- Ni2MnGa (Fm-3m): r2SCAN meta-GGA total magnetic moment per atom 1.19 Bohr magnetons per atom; vs measured: saturation moment per atom = 1.05 μB
- A15 PbNb₃ (Pm3̄n, no. 223): AM05 formation energy per atom 0.07 eV/atom; vs measured: formation enthalpy = -41.6 kJ/mol (high-temperature direct synthesis calorimetry)